Simulation summary

Within PET-OMat-S (machine-learned potential), ordered Hf0.5Zr0.5O2 [P-4m2, #115] (+1.5% biaxial strain in the (001) plane) is found to have a lowest optical phonon at the zone centre (negative if imaginary) of 27.12 cm⁻¹.

Within GFN1-xTB (tight binding), VW3S8 [Pmm2, #25] (+3.6% shear strain between [001] and [100]) is found to have a density of states within about 0.4 eV of the Fermi level of 0.385 states/eV per atom, an energy relative to the unstrained cell of 4.424 meV/atom and a shear stress of 2.370 GPa.

Within SevenNet-l3i5 (machine-learned potential), YInGa4N6 [Cm] is found to have a volume of 13.3 Å³ per atom.

Within GLLB-SC, ordered Ga0.5Al0.5N [R3m, #160] is found to have a calculated smallest direct gap of 4.101 eV.

rock-salt BaTe [Fm-3m] was studied in DFT-PBE, where its volume equals 44.5 Å³ per atom. Measurements on it find a volume of 42.62 Å³/atom (diffraction).

Within DFT (LDA), CSi7 [Amm2, #38] (+1.2% biaxial strain in the (100) plane) is found to have a volume of 17.1 Å³ per atom.

Within HSE06@PBE, SiO2 [P6222] (+0.8% biaxial strain in the (11-20) plane) is found to have a calculated band gap of 7.33 eV. As measured, unstrained SiO2 (phase not stated) has a band gap of 9.0 eV (indirect).

Within SevenNet-l3i5 (machine-learned potential), HgS [P6_3mc, #186] (+2% uniaxial strain along [11-20]) is found to have a volume of 27.2 Å³ per atom. Measurements on unstrained HgS (F-43m) find a volume of 25.05 Å³/atom (diffraction).